Q: What does PBEsol give for ordered Ti2Ge0.5Si0.5 (P-6m2, no. 187) (remark: doubtful: it includes the strain energy of another functional's geometry)?
A: The enthalpy of formation is -0.67 eV/atom.

Task: estimate the PBEsol result for Bi2LaLi3 (P-3m1, no. 164) (-1% biaxial strain in the (0001) plane).
Answer: cell volume per atom 23.3 Å³ per atom
In the lab, unstrained Bi2LaLi3 (P-3m1) shows a volume of 24.06 Å³/atom (200 K, diffraction).

Q: What does PBEsol give for ZrS2 (P2_1/c, no. 14)?
A: The cell volume per atom is 19.9 Å³ per atom.

Q: What does r2SCAN+rVV10 give for Nb2AsP (P1)?
A: The calculated electronic band gap is 0.00 eV.

Q: What does r2SCAN+SOC give for In2SbBi (R3m, no. 160)?
A: The calculated electronic band gap is 0.00 eV.

Q: What does PBE give for MgSiN2 (P3m1, no. 156)?
A: The frequency of the lowest Γ-point optical mode (negative values denote imaginary frequencies) is 209.3 cm⁻¹.

Task: estimate the LDA result for ScYGa2O6 (R32) (at 4.5 GPa).
Answer: calculated electronic band gap 3.85 eV

Task: estimate the PBEsol result for PdRb2C2 (P-3m1, no. 164) (on the lattice of K2PdC2) (remark: without LO-TO splitting).
Answer: ω_max(Γ) 1871 cm⁻¹
Measurements on unstrained PdRb2C2 (P-3m1) find a highest zone-centre phonon of 1842 cm⁻¹ (powder, Raman).